Task: estimate the r2SCAN result for NaScSe2 (R-3m, rhombohedral).
Answer: average volume per atom 23.0 A^3/atom

Q: What does HSE06 give for Lu10O11(SeO3)4 (P1)?
A: The average volume per atom is 14.0 A^3/atom.

Task: estimate the r2SCAN+rVV10 result for Na3CuF4 (R3m).
Answer: average volume per atom 12.4 A^3/atom

Task: estimate the r2SCAN+rVV10 result for CsScSe3Zn (Cmcm, orthorhombic).
Answer: average volume per atom 27.5 A^3/atom

Task: estimate the r2SCAN result for MoRbS2 (R-3m, rhombohedral).
Answer: average volume per atom 22.7 A^3/atom

Task: estimate the PBE result for BeF4Mn (I-4, tetragonal).
Answer: average volume per atom 20.4 A^3/atom

Task: estimate the PBE result for Na3NbSe4 (P-43m, cubic).
Answer: average volume per atom 46.3 A^3/atom

Q: What does r2SCAN give for 9R-CoCsF3?
A: The average volume per atom is 16.5 A^3/atom.
Measurements on it find a volume of 16.69 Å³/atom (diffraction).

Task: estimate the r2SCAN result for Fe2GeN3 (Cc, monoclinic).
Answer: average volume per atom 11.2 A^3/atom

Q: What does r2SCAN+U give for CsFe3O6 (P312, trigonal)?
A: The average volume per atom is 16.1 A^3/atom.

Q: What does r2SCAN+rVV10 give for Al2FeMn5 (Amm2, orthorhombic)?
A: The average volume per atom is 13.3 A^3/atom.

Task: estimate the r2SCAN+rVV10 result for FeTe (Cmme, orthorhombic).
Answer: average volume per atom 25.1 A^3/atom
Measurements on FeTe (P63/mmc) find a volume of 17.67 Å³/atom (diffraction).